Simulation summary

[r²SCAN] cubic barium monoxide (BaO) (F-43m): bulk modulus K = 53 GPa; vs observed: BaO (Fm-3m): bulk modulus 74.06 GPa (298 K, isothermal)
[r²SCAN] cubic Nb6PdGa (Pm-3), Si on the Ga site (Si(Ga)), 1 in 4: density of electronic states g(E) within roughly 0.4 eV on either side of the Fermi level = 1.153 states/eV per atom
[GGA-PBEsol] tetragonal AgCu2 (I4/mmm): heat of formation = 0.07 eV per atom
[HSE06+D3(BJ)] W3MoS2Se6 (Cm), neutral Se-on-S antisite, 24-atom cell: computed largest gap near EF = 1.424 eV, computed energy gap between occupied and unoccupied states = 1.424 eV
[r²SCAN] monoclinic La2Pt8P (Cm), neutral Pt antisite on the La site (Pt(La)), 33-atom cell: density of electronic states g(E) within roughly 0.4 eV on either side of the Fermi level = 0.469 states/eV per atom
[MS1] tetragonal UNI (P4/nmm) (remark: doubtful): density of electronic states g(E) within roughly 0.2 eV on either side of the Fermi level = 0.969 states/eV per atom, spin polarization ratio near the Fermi energy = 100 %
[r²SCAN] Bi2CuO4 (I4/mmm), Au substituting for Cu, 1 in 5: density of electronic states g(E) within roughly 0.4 eV on either side of the Fermi level = 0.147 states/eV per atom
[LAK] cubic Mg7Au (Fm-3m) (remark: doubtful): density of electronic states g(E) within roughly 0.4 eV on either side of the Fermi level = 0.444 states/eV per atom
[r²SCAN] tetragonal Sc2FePt (110) surface (P4/mmm), 6.7 Å film: vacuum work function = 3.95 eV
[GGA-PBEsol] tetragonal FeCo4Ga5 (P4/mmm): density of electronic states g(E) within roughly 0.2 eV on either side of the Fermi level = 0.580 states/eV per atom, spin polarization ratio near the Fermi energy = -12.28 %, arithmetic mean of the Voigt and Reuss shear moduli = 93.61 GPa, Young's modulus (Voigt–Reuss–Hill average) = 243.2 GPa, elastic stiffness constant C11 = 278.3 GPa, elastic stiffness constant C12 = 169.3 GPa
[HSE06] HfZr3Nb, (010) slab, about 14 Å thick (on the ordered crystal's own axes), with Ta for the outermost Zr: vacuum work function = 4.08 eV
[HSE06] tetragonal Cd4ZnS4Te (I-4m2), Se on the S site (Se(S)) (next to 4 Cd), 1 in 12 (remark: doubtful: it includes the strain energy of another functional's geometry): energy of substitution = 0.04 eV
[r²SCAN] Rh6B2Sn3Bi2 (P-62m), neutral B vacancy (site 2 of 2), 26-atom cell, from the pure elements: formation energy E_f = 1.64 eV
[LDA] trigonal PdPtGe (11-20) surface (P3m1), 4.1 Å film (remark: doubtful: it includes the strain energy of another functional's geometry): γ_surf = 1.71 J/m2
[HSE06] monoclinic Mg2Zn4S3Se3 (Pm), neutral Se vacancy (V(Se)) (site 2 of 3), 24-atom cell: computed largest gap near EF = 2.217 eV, computed energy gap between occupied and unoccupied states = 2.217 eV
[rSCAN] orthorhombic CaSn3Se4 (Cmmm), neutral Sn vacancy (V(Sn)) (site 2 of 2), 32-atom cell, from the pure elements (remark: doubtful: it includes the strain energy of another functional's geometry): formation energy E_f = 0.79 eV
[PBEsol+DMFT] tetragonal strontium hafnium oxide (I4/mcm), vanadium on the Sr site, 1 in 8: maximum PM-phase persistent d-shell moment = 2.929 μB, highest instantaneous on-site magnetic moment of the d electrons = 2.984 μB
[r²SCAN] tetragonal GaSn2Bi (I-42d): density of electronic states g(E) within roughly 0.2 eV on either side of the Fermi level = 0.082 states/eV per atom
[GGA-PBEsol] V3Rh5 (Amm2), neutral V vacancy (site 2 of 3), 32-atom cell: density of electronic states g(E) within roughly 0.4 eV on either side of the Fermi level = 1.031 states/eV per atom, spin polarization ratio near the Fermi energy = 1.50 %, total spin magnetic moment of the cell = 1.819 μB, largest on-site spin moment = 0.562 μB
[BEEF-vdW] RhPt2B (Pmmn), neutral Pt vacancy, 32-atom cell, from the pure elements (remark: doubtful: it includes the strain energy of another functional's geometry): formation energy E_f = 1.08 eV
[r2SCAN+D3(BJ)+SOC] tetragonal TiVAs (100) surface (P4/nmm), 10.6 Å film: vacuum work function = 3.98 eV
[SevenNet-0 (machine-learned potential)] In2Ga2P3As (Pm), neutral P-on-As antisite (next to 1 Ga and 3 In), 32-atom cell, from the pure elements: formation energy E_f = -0.06 eV
[OFR2] Rh3Ga (Pm-3m) (remark: doubtful: it includes the strain energy of another functional's geometry): heat of formation = -0.24 eV per atom
[r²SCAN] hexagonal Sr5Ga2Al3Sn (P-6m2), Si on the Ga site (Si(Ga)), 1 in 6: energy of substitution = 0.02 eV
[rVV10] tetragonal U2SbN2 (I4/mmm), neutral H at an interstitial site (H(i)), 25-atom cell: density of electronic states g(E) within roughly 0.4 eV on either side of the Fermi level = 1.309 states/eV per atom, spin polarization ratio near the Fermi energy = 84.12 %, total spin magnetic moment of the cell = 14 μB, largest on-site spin moment = 1.177 μB
[GGA-PBEsol] orthorhombic Fr2PdSe2 (Immm), P on the Se site (P(Se)), 1 in 14: energy of substitution = 1.51 eV
[HSE06] orthorhombic KAs (P2_12_12_1): a-axis lattice constant = 6.444 angstrom, b-axis length = 6.767 angstrom, length of lattice vector c = 11.69 angstrom, theoretical density = 2.972 g/cc, mean nearest-neighbour distance = 2.894 angstrom, minimum distance between any two atoms = 2.476 angstrom; vs observed: a = 6.425, b = 6.681, c = 11.602 Å (293 K, diffraction, on the paper's own axes)
[HSE06] hexagonal Nb4InC2Bi (11-20) surface (P-6m2), 4.9 Å film: density of electronic states g(E) within roughly 0.2 eV on either side of the Fermi level = 0.435 states/eV per atom
[r²SCAN] monoclinic BaSbAs (010) surface (P2_1/m), 10.7 Å film: mean nearest-neighbour distance = 2.862 angstrom, film thickness t from the outermost nuclear positions = 8.638 angstrom, minimum distance between any two atoms = 2.403 angstrom
[r²SCAN] monoclinic MgCo6Zn6 (C2/m): density of electronic states g(E) within roughly 0.4 eV on either side of the Fermi level = 0.437 states/eV per atom, spin polarization ratio near the Fermi energy = -25.10 %, largest on-site spin moment = 1.585 μB
[r2SCAN+SOC] Sr6In2NF (Fm-3m) (remark: doubtful): density of electronic states g(E) within roughly 0.4 eV on either side of the Fermi level = 0.611 states/eV per atom
[N12] cubic Cu7Sn (Fm-3m), neutral Cu vacancy (V(Cu)) (next to 10 Cu and 2 Sn), 32-atom cell, Sn-rich (remark: doubtful: it includes the strain energy of another functional's geometry): formation energy E_f = 0.96 eV